First-principles data

crystal & space group & case & lab value & method & remark & result \\
\hline
Ag1 Lu1 S1 Se2 Sr1 & #63 & using the SrScAgSSe$_{2}$ cell parameters & - & hybrid DFT (HSE06) & - & calculated minimum vertical band gap 2.659 eV \\
Sr$_{2}$MnNbO$_{6}$ (strontium manganese niobium oxide) & #225 & - & - & DFT-PBEsol & - & average DOS within approximately ±0.2 eV of the Fermi level 0.207 states/eV per atom; electron spin polarization in an energy window around E$_{F}$ -92.41 %; maximum atom-resolved spin moment 1.954 μB \\
Ge1 N8 Pb1 Si4 & #82 & +1.5% [100]/[001] shear strain & - & r2SCANh & - & calculated minimum vertical band gap 3.371 eV \\
Ta$_{5}$Rh intermetallic & #65 & - & - & DFT (r2SCAN) & - & mean atomic volume 17.2 Å3/atom \\
HfTi2VO8 & C222 & +1.6% biaxial strain in the (100) plane & - & SCAN & - & maximum atom-resolved spin moment 0.946 μB \\
krypton & #229 & - & Kr (Fm-3m): band gap 11.6 eV (exciton series limit in absorption and reflection) & HSE06+D3 & - & calculated minimum vertical band gap 8.641 eV; energy relative to fcc 3.49 meV atom⁻¹ \\
B1 gallium(III) antimonide & - & - & GaSb (F-43m): bulk modulus 57 GPa & AM05 & - & bulk modulus 65 GPa \\
BaAg$_{2}$SnSe$_{4}$ (barium silver tin selenide) & #3 & - & - & DFT-PBEsol & doubtful: the cells may differ in a second way, such as a distortion that only some of them made, so their differences needn't come from the stated change & ΔE relative to the I-42m configuration 71.14 meV atom⁻¹ \\
Mo15Sn2Se19 & R-3c & -1% biaxial strain in the (0001) plane & - & DFT-PBEsol & - & strain-induced change in total energy 0.905 meV atom⁻¹; average in-plane stress (σ$_{xx}$ + σ$_{yy}$)/2 (tensile > 0) -0.674 GPa \\
Ir$_{4}$Mn intermetallic & #12 & 8 GPa & - & rMS-RPBEl & - & average DOS within approximately ±0.4 eV of the Fermi level 0.821 states/eV per atom; maximum atom-resolved spin moment 2.930 μB \\
YbHg$_{2}$P$_{2}$ (ytterbium mercury phosphide) & #164 & - & - & DFT-PBEsol & doubtful & formation energy from the elements -0.40 eV per atom \\
Br1 I6 K1 & #12 & - & - & SevenNet-l3i5+D3(BJ) (machine-learned potential) & - & shear modulus (VRH average) 3.93 GPa; E$_{VRH}$ 10.65 GPa; Poisson's ratio (Voigt–Reuss–Hill average) 0.355; longitudinal wave velocity of the polycrystalline aggregate 2.061 km/s; aggregate shear-wave velocity V$_{S}$ 0.977 km/s; Debye temperature from elastic constants 92.45 K \\
MgZrPt4Ga2 & Amm2 & - & - & WC & - & average DOS within approximately ±0.2 eV of the Fermi level 0.353 states/eV per atom \\
Hg4 Mg3 S1 Te6 & #160 & - & - & PET-OMAD-S (machine-learned potential) & without LO-TO splitting & highest optical phonon frequency at Γ 265 cm^-1 \\
Ba1 Cu1 Lu1 S2 Te1 & #63 & - & - & hybrid DFT (HSE06) & - & calculated minimum vertical band gap 1.435 eV \\
Zr3SiO8 & I-42m & - & - & vdW-DF2 & - & mean atomic volume 11.5 Å3/atom \\
C1 Hf4 O1 & #109 & - & - & DFT-PBEsol & - & average DOS within approximately ±0.4 eV of the Fermi level 0.418 states/eV per atom; energy relative to the Cmmm phase -3.15 meV atom⁻¹ \\
Ti$_{2}$RuNi$_{2}$Pt$_{5}$ intermetallic & #123 & - & - & r2SCAN+rVV10 & - & mean atomic volume 14.1 Å3/atom \\
HfNiSi$_{3}$ (hafnium nickel silicide) & #10 & (100)-plane biaxial strain: +1.6% & - & HLE17 & - & average DOS within approximately ±0.2 eV of the Fermi level 0.214 states/eV per atom \\
Ag$_{2}$In$_{3}$Bi intermetallic & #42 & - & - & DFT (r2SCAN) & - & bulk modulus 57 GPa \\
CoSn$_{4}$ intermetallic & #68 & using the AuSn$_{4}$ cell parameters & - & DFT (r2SCAN) & doubtful & average DOS within approximately ±0.2 eV of the Fermi level 0.633 states/eV per atom \\
As2 Ca1 O8 Sn1 & #12 & - & - & vdW-DF-cx & - & mean atomic volume 13.4 Å3/atom \\
TiNiGe & P-6m2 & - & - & OFR2 & - & formation energy from the elements -0.60 eV per atom \\
AuAgPd$_{2}$In$_{2}$ intermetallic & #156 & (0001)-plane biaxial strain: +3% & - & rSCAN & - & average DOS within approximately ±0.2 eV of the Fermi level 0.360 states/eV per atom \\
As1 Sc4 Se3 & #65 & uniaxial strain ε = +1.5% along [010] & - & DFT-PBEsol & - & average DOS within approximately ±0.2 eV of the Fermi level 0.472 states/eV per atom; strain-induced change in total energy 2.415 meV atom⁻¹; uniaxial stress (tension positive) 2.799 GPa \\
PtCo$_{3}$Si$_{8}$ (platinum cobalt silicide) & #65 & - & - & SevenNet-0 (machine-learned potential) & - & mean atomic volume 13.7 Å3/atom \\
FeIr4Al3 & P4/mmm & - & - & r2SCAN+SOC & - & net magnetic moment μ 0.56 μB/atom \\
Ti$_{4}$Mo$_{3}$ intermetallic & #8 & 10 GPa & - & DFT-PBEsol & - & mean atomic volume 14.9 Å3/atom \\
AlB2-type zirconium boride & - & uniaxial strain ε = -1% along [1-100] & unstrained ZrB2 (P6/mmm): volume 10.18 Å³/atom (diffraction) & hybrid DFT (HSE06) & - & mean atomic volume 10.1 Å3/atom \\
Ti3NbFe & C2/m & at 6 GPa & - & DFT-PBEsol & - & average DOS within approximately ±0.2 eV of the Fermi level 0.987 states/eV per atom \\
ZrTi$_{2}$Pd$_{5}$ intermetallic & #44 & - & - & DFT (r2SCAN) & - & mean atomic volume 16.1 Å3/atom \\
Ag$_{2}$SnPbTe$_{4}$ (silver tin lead telluride) & #42 & - & - & PET-OMat-S (machine-learned potential) & - & mean atomic volume 37.4 Å3/atom \\